{"compound": "Ni3OF5", "space_group": "P1", "method": "r2SCAN+U", "mean atomic volume [Å3/atom]": 11.0}
{"compound": "O13 P2 Te4", "space_group": "#14", "method": "r2SCAN+rVV10", "P–O nearest-neighbor distance [angstrom]": 1.50, "Te–O nearest-neighbor distance [angstrom]": 1.88}
{"compound": "Eu1 Ga1 Pt1", "space_group": "#62", "method": "r2SCAN meta-GGA", "maximum local spin magnetic moment μ_spin within a sphere [μB]": 6.71, "energy of the lowest competing magnetic order relative to the lowest altermagnetic order [meV per magnetic atom]": -9.5}
{"compound": "K1 Rb1 Ru2 S4", "space_group": "#5", "method": "HSE06 hybrid DFT", "theoretical Eg^dir [eV]": 1.05}
{"compound": "Ca1 Te4 Tl2 U1", "space_group": "#10", "method": "r2SCAN+rVV10", "mean net atomic charge of Tl from Bader analysis [e]": 0.49, "mean net atomic charge of Ca from Bader analysis [e]": 1.46, "mean net atomic charge of U from Bader analysis [e]": 1.75, "mean net atomic charge of Te from Bader analysis [e]": -1.04}
{"compound": "F6 K1 Na1 Sn1", "space_group": "#149", "method": "r2SCAN meta-GGA", "mean atomic volume [Å3/atom]": 17.2, "measured": "F6 K1 Na1 Sn1 (Pna21): volume 15.98 Å³/atom (diffraction)"}
{"compound": "As1 Te5", "space_group": "#65", "method": "r2SCAN+rVV10", "imaginary part of the interband dielectric function at 0.5 eV": 145, "imaginary part of the interband dielectric function at 0.75 eV": 149, "imaginary part of the interband dielectric function at 1 eV": 97, "imaginary part of the interband dielectric function at 1.25 eV": 40, "imaginary part of the interband dielectric function at 1.5 eV": 21, "imaginary part of the interband dielectric function at 2 eV": 14}
{"compound": "Cu2 F6 Zn1", "space_group": "#58", "method": "r2SCAN meta-GGA", "bulk-to-shear modulus ratio": 2.18, "P-wave velocity VP [km s⁻¹]": 4.49, "transverse wave speed cT [km s⁻¹]": 2.40, "average acoustic velocity [km s⁻¹]": 2.68, "Debye temperature TD [K]": 349, "glass limit of κ_lat [W/(m·K)]": 0.99}